DFT results

Crystal, Space group, Case, Method, Remark, Result, observed
vacancy-ordered double perovskite Cs2HfBr6, -, -, DD-PBE0, -, computed E_g (direct) 5.700 eV, -
Zr4InSiC2, P-6m2, -, DFT-PBEsol, -, formation energy from the elements -0.8 eV per atom, -
PtFe6Ni7, P4/mmm, under 3 GPa, DFT-r2SCAN, -, volume change -1.427 %, -
Ti4GaSiC2, P-6m2, -, DFT-r2SCAN, -, density of electronic states g(E) within roughly 0.2 eV on either side of the Fermi level 0.344 states/eV per atom, -
Nb3Zr3VBi2, P-62m, -, DFT-HSE06, -, formation energy from the elements -0.2 eV per atom, -
BaPdO3, P6_3/mmc, -, optB86b-vdW, doubtful: it includes the strain energy of another functional's geometry, formation energy from the elements -1.7 eV per atom, -
CoCu, P-3m1, at 5 GPa, rSCAN, -, net magnetic moment μ 0.9 Bohr magnetons per atom, -
Cr4Fe2AlGa, Pmmn, -1% biaxial strain in the (010) plane, DFT-PBEsol, -, mean atomic volume 11 Å³/atom, -
Co2B, I4/mcm, +2.4% biaxial strain in the (001) plane, DFT-PBEsol, -, mean atomic volume 9 Å³/atom, unstrained Co2B (I4/mcm): volume 8.85 Å³/atom (diffraction)
MoAsP, Pca2_1, biaxially strained by +1% in the (001) plane, DFT-PBEsol, -, mean atomic volume 16 Å³/atom, -
graphite (C), P6_3/mmc, -, r2SCAN+rVV10, -, unit cell dimension a 2.457 angstrom; unit cell dimension c 6.650 angstrom; mass density 2.294 g cm⁻³; average nearest-neighbour interatomic distance 1.419 angstrom; min. C–1NN distance 1.419 angstrom; distance from C to its farthest first-shell neighbor 1.419 angstrom, "a = 2.461, c = 6.709 Å (graphite, undoped, well-annealed natural graphite), density 3.52 g/cm³ (hexagonal diamond (lonsdaleite, 2H), theoretical density from lattice constants)"
NbSi4C5, R3m, -, MACE-MPA-0 (machine-learned potential), -, mean atomic volume 11 Å³/atom, -
ZrCrSi4C6, Pmm2, -, DFT-PBEsol, -, mean atomic volume 11 Å³/atom, -
AgSb2F12, P-1, biaxially strained by +0.8% in the (001) plane, rVV10, "doubtful: the average over energy may be far from the value at the Fermi level itself, and can even change the other way", density of electronic states g(E) within roughly 0.4 eV on either side of the Fermi level 0.263 states/eV per atom, -
SrAlO3, Pm-3m, -, SCAN, -, density of electronic states g(E) within roughly 0.2 eV on either side of the Fermi level 0.740 states/eV per atom, -
TiMnIrPd, P42/mmc, -, MS1, -, mean atomic volume 14 Å³/atom, -
Ba2CaAu, Pmmn, -, DFT (LDA), -, density of electronic states g(E) within roughly 0.2 eV on either side of the Fermi level 1.171 states/eV per atom, -
Sb3S3O, P63/m, -, DFT-r2SCAN, -, formation energy from the elements -0.4 eV per atom, -
Ni8Zn5HgGe2, Cmmm, -, DFT-PBEsol, -, mean atomic volume 12 Å³/atom, -
TaCo2B4, Immm, -, DFT-r2SCAN, -, computed E_gap 0.0 eV, -
TaTiPt10, Pmmm, -, SevenNet-0 (machine-learned potential), -, G_VRH 32.53 GPa; Hill-averaged Young's modulus 92.95 GPa; ν_VRH 0.429; longitudinal sound speed in the polycrystalline material 3.693 km/s; transverse sound velocity v_t of the polycrystalline aggregate 1.305 km/s; Debye temperature Θ_D from the average sound velocity 176.0 K, -
BeCd3Te4, I-42m, strained +2.25% in shear between [100] and [001], DFT-HSE06, -, computed E_gap 2.0 eV, -
Rh2CoSe6, C2/m, -, DFT-PBEsol, -, density of electronic states g(E) within roughly 0.2 eV on either side of the Fermi level 0.299 states/eV per atom, -
Rh5MgAl4, P4/mmm, -, PET-OMat-S (machine-learned potential), -, bulk modulus K 168 GPa, -
RhMn, Pm-3m, -, DFT (LDA), -, net magnetic moment μ 2.0 Bohr magnetons per atom, -
PdPt2Al, P4/mmm, -, DFT-PBEsol, -, density of electronic states g(E) within roughly 0.2 eV on either side of the Fermi level 0.748 states/eV per atom; mean carrier speed at the Fermi energy 3.789 10⁵ m/s, -
In5Sn3, P4/mmm, -, DFT-r2SCAN, -, mean atomic volume 27 Å³/atom, -
Ag6Cu2Zn, Fmmm, -, DFT-r2SCAN, -, density of electronic states g(E) within roughly 0.2 eV on either side of the Fermi level 0.271 states/eV per atom, -
Hf4Ru3Zn, P4/mmm, -, DFT-r2SCAN, -, density of electronic states g(E) within roughly 0.2 eV on either side of the Fermi level 0.224 states/eV per atom, -
Ag3PO4, P-43n, +0.8% [001] uniaxial strain, DFT-PBEsol, -, 50th-percentile optical transition energy 6.465 eV; strain energy per atom 0.117 meV per atom; stress along the uniaxial loading direction (positive for tension) 0.402 GPa, -
Co3Pt2, P-3m1, biaxially strained by -1.5% in the (0001) plane, PBEsol+DMFT, -, largest long-lived d-shell local moment in the paramagnetic state 1.217 μ_B; largest equal-time local magnetic moment of any d shell 1.762 μ_B; quasi-particle mass in units of the bare band mass 2.472, -
Ba3SrMg4, P4/mmm, -1.5% uniaxial strain along [001], DFT-r2SCAN, -, unit cell dimension a 4.389 angstrom; unit cell dimension c 16.73 angstrom; mass density 3.075 g cm⁻³; average nearest-neighbour interatomic distance 3.716 angstrom; min. Ba–1NN distance 3.766 angstrom; distance from Ba to its farthest first-shell neighbor 4.389 angstrom, -